First-principles data

KH$_2$PO$_3$S (space group #8) | PET-MAD-S 1.6 (machine-learned potential) | volume: 14.3 Å³ per atom [observed: volume = 14.40 Å³/atom (293 K, diffraction)]
Ga$_4$Al$_2$P$_5$As (space group #25) | PBEsol | volume: 20.6 Å³ per atom
ordered In$_{0.5}$Al$_{0.5}$As$_{0.5}$Sb$_{0.5}$ (space group #25) | PBE+D4 | volume: 28.5 Å³ per atom
SnSi$_3$CGe$_3$ (space group #160) | GFN1-xTB (tight binding) | volume: 20.3 Å³ per atom
silver bifluoride (AgHF$_2$) (space group #166) | r2SCAN | volume: 14.0 Å³ per atom
ordered W$_{0.25}$Mo$_{0.75}$O$_2$ (space group #25) | r2SCAN+rVV10 | volume: 11.3 Å³ per atom
HfAlC$_2$ (space group #123) | PBEsol | volume: 11.3 Å³ per atom
α-tin monoxide (space group #129), -2% (001) biaxial strain | r2SCAN+D3(BJ) | volume: 16.7 Å³ per atom [observed: unstrained SnO (P4/nmm): volume = 17.48 Å³/atom (diffraction)]
Ti5NbC3N3 (space group P3m1), -3% uniaxial strain along [1-100] | MACE-MPA-0 (machine-learned potential) | volume: 9.9 Å³ per atom
Ba$_3$Ti$_2$SnO$_9$ (space group #65), +1.5% (010) biaxial strain | PBEsol | volume: 13.4 Å³ per atom
Cu2GaScO4 (space group P-3m1) | MACE-MPA-0 (machine-learned potential) | volume: 12.4 Å³ per atom
PdTaNbSe$_6$ (space group #8), -0.75% (001) biaxial strain | rVV10 | volume: 22.7 Å³ per atom
NiAs-type chromium antimonide (space group #194) | MACE-MPA-0 (machine-learned potential) | volume: 21.2 Å³ per atom [observed: volume = 19.88 Å³/atom (diffraction)]
Ba$_2$PbSnO$_6$ (space group #225), P = 6 GPa | rVV10 | volume: 14.9 Å³ per atom
titanium orthosilicate (TiSiO$_4$) (space group #3) | rigid-ion Morse (force field) | volume: 15.5 Å³ per atom
VCo$_2$ (space group #164) | PBE | volume: 11.5 Å³ per atom
NaYBi6 (space group P4/mmm), -1% biaxial strain in the (001) plane | revPBE (remark: doubtful: it relaxed to a cell whose proportions differ from the given one's by over 8%) | volume: 31.7 Å³ per atom
double perovskite Cs2AgInF6 (space group Fm-3m) | PET-MAD-S 1.6+D3(BJ) (machine-learned potential) | volume: 18.4 Å³ per atom
indium (In) (space group #191) | PET-MAD-S 1.6 (machine-learned potential) | volume: 26.3 Å³ per atom [observed: In (I4/mmm): volume = 26.02 Å³/atom (diffraction)]
ordered W$_{0.25}$Mo$_{0.75}$S$_2$ (space group #25) | PBE+D3(BJ) | volume: 17.3 Å³ per atom
orthorhombic tridymite (SiO2) (space group C2221) | RPBE | volume: 15.0 Å³ per atom [observed: volume = 15.08 Å³/atom (diffraction)]
TaZrSe$_4$ (space group #10) | r2SCAN+D3(BJ) | volume: 23.5 Å³ per atom
fcc lanthanum | r2SCAN | volume: 37.0 Å³ per atom [observed: volume = 37.03 Å³/atom (diffraction)]
Cs2PbZnBr6 (space group P4/mmm) | r2SCAN | volume: 36.2 Å³ per atom
Ga2SeS (space group R3m) | PET-OMat-S+D3(BJ) (machine-learned potential) | volume: 23.0 Å³ per atom
magnesium tin nitride (MgSnN$_2$) (space group #160), +2% (11-20) biaxial strain | PET-MAD-S 1.6 (machine-learned potential) | volume: 14.5 Å³ per atom
Hf$_2$TiN$_3$ (space group #10) | PBE | volume: 11.1 Å³ per atom
B2 YZn | LDA | volume: 20.9 Å³ per atom [observed: volume = 22.56 Å³/atom (diffraction)]
RbSrBr$_2$I (space group #123) | PET-OMAD-S (machine-learned potential) | volume: 43.8 Å³ per atom
LuYNi$_4$Si$_4$ (space group #12), +0.75% (001) biaxial strain | SevenNet-l3i5 (machine-learned potential) | volume: 14.9 Å³ per atom
RbAgIn$_2$Br$_8$ (space group #2), P = 2 GPa | PBEsol | volume: 28.3 Å³ per atom
ordered Ta$_{1.5}$Nb$_{0.5}$O$_5$ (space group #6), +3.6% (001) biaxial strain | LDA | volume: 18.0 Å³ per atom